DFT results

At the PBEsol level, Li2TaSbO6 [R3] (shear strain of +3% between the [0001] and [11-20] directions) shows a frequency of the lowest Γ-point optical mode (negative values denote imaginary frequencies) of 164.8 cm⁻¹, a mean electronic dielectric constant ε_∞ of 4.640 and a direction-averaged n(0) of 2.154. According to PBE, MnZrO3 [R-3] (on the lattice of MnTiO3) has a net magnetic moment μ of 0.00 Bohr magnetons per atom. According to SevenNet-l3i5 (machine-learned potential), SnSi5Ge6 [Cm] has a Hill-averaged shear modulus G_H of 33.39 GPa, an isotropic Young's modulus in the Voigt–Reuss–Hill (VRH) scheme of 86.41 GPa, an isotropic Poisson ratio (VRH) of 0.294, an empirically estimated Vickers hardness of 5.042 GPa, a polycrystalline longitudinal sound velocity of 5.226 km/s and a speed of sound (shear waves, polycrystal) of 2.824 km/s. According to PBE, Ta5Fe4Sn4 [I4/m] has a net magnetic moment μ of 0.67 Bohr magnetons per atom. At the PBEsol level, SnZnSi2O6 [C2/c] shows a cell volume per atom of 13.4 Å³/atom. According to HSEsol, Pb3ZrSn2O9 [Cm] (on the lattice of Pb3ZrTi2O9) has a calculated direct gap E_g,dir of 3.894 eV. At the r²SCAN level, RbCa4AsO3 [P-6m2] (uniaxially strained by -0.8% along [0001]) shows a cell volume per atom of 24.3 Å³/atom. According to PET-OMat-S+D3(BJ) (machine-learned potential), TiNiGe [Pnma] (under 3 GPa pressure) has a cell volume per atom of 13.2 Å³/atom. At the PBEsol level, a 2D form of ordered Sn0.5Ge0.5Se2 (ε_biax = -1.2% in plane) shows a VBM depth below vacuum of 5.60 eV. At the PBE level, D022 niobium trialuminide [I4/mmm] shows an electronic DOS in a window of about ±0.2 eV centered on the Fermi energy of 0.138 states/eV per atom. At the PW91 level, KLiMnS2 [I-4m2] (remark: not the ground state; doubtful: it includes the strain energy of another functional's geometry) shows a formation energy of -1.17 eV atom⁻¹. At the PBEsol level, CaNdV2O5 [P4/mmm] (at the lattice parameters of BaNdV2O5) (remark: doubtful: the cells may be in different spin or electronic states, so their differences needn't come from the stated change) shows an electronic DOS in a window of about ±0.2 eV centered on the Fermi energy of 1.318 states/eV per atom and a spin polarization around the Fermi energy of 60.78 %. At the PBE level, Ca3Mn2O7 [Cmcm] (-1.2% uniaxial strain along [001]) shows a length of lattice vector a of 19.21 Å, a b-axis length of 5.410 Å, a length of lattice vector c of 5.227 Å, a theoretical density of 4.185 g cm⁻³, an average nearest-neighbor distance of 2.005 Å and a shortest Ca–X distance (X in the first shell) of 2.300 Å. Experimentally, Ca3Mn2O7 (Cmcm) has a = 19.37, b = 5.27, c = 5.27 Å (diffraction, on the paper's own axes). According to PBE, NiRu [R-3m] has a cell volume per atom of 12.5 Å³/atom. At the revPBE+SOC level, body-centered cubic elemental tantalum shows an electronic DOS in a window of about ±0.2 eV centered on the Fermi energy of 1.353 states/eV per atom and a Fermi-surface average of v_F of 5.934 10⁵ m/s. According to r²SCAN, Rb3Mn2F9 [P63/mmc] has a maximum local spin moment of 3.770 μB. At the PBE level, ordered Ge0.75Sn0.25 [P3m1] shows a theoretical density of 5.197 g cm⁻³, an average nearest-neighbor distance of 2.561 Å, a length of lattice vector a of 4.229 Å, a length of lattice vector c of 13.89 Å and an average distance from the Sn site to its 4 nearest neighbors of 2.641 Å. At the GFN1-xTB (tight binding) level, TiO2 [P42/nmc] (at 4 GPa) (remark: doubtful: it relaxed to a cell whose proportions differ from the given one's by over 8%) shows a calculated direct gap E_g,dir of 2.200 eV. When TiO2 (anatase, I41/amd) at ambient pressure is measured, the smallest direct gap is 3.5 eV. At the PBEsol level, CaF2 [Fm-3m] (+2.25% shear strain between [001] and [110]) shows an average nearest-neighbor distance of 2.328 Å, a shortest F–X distance (X in the first shell) of 2.328 Å and a longest F bond length in the first coordination shell of 2.365 Å. At the PBEsol level, CoNi2Si6 [I4/mmm] (under 4.5 GPa pressure) shows a cell volume per atom of 12.4 Å³/atom. According to PW91, a 2D form of CuSbBr4 has a harmonic mean of the directional hole effective masses of 1.008 m_0. According to r²SCAN, dicalcium ruthenate [Cmce] ((001) biaxial strain, ε = -2%) has an electronic DOS in a window of about ±0.4 eV centered on the Fermi energy of 0.237 states/eV per atom, a spin polarization around the Fermi energy of -82.85 %, a maximum local spin moment of 1.451 μB, an E_strained − E_unstrained of 7.607 meV per atom and a mean in-plane stress σ_∥ (positive = tensile) of -4.858 GPa. In experiments on unstrained Ca2RuO4 (S-Pbca (insulating)), the ordered moment is 1.3 μB (for Ru, neutron powder diffraction). At the PBEsol level, Ni2Si3 [P-3m1] (at the lattice parameters of Ni2Ga3) shows an electronic DOS in a window of about ±0.2 eV centered on the Fermi energy of 0.520 states/eV per atom. At the AM05 level, Y2Ga3N5 [R-3m] shows a cell volume per atom of 11.3 Å³/atom.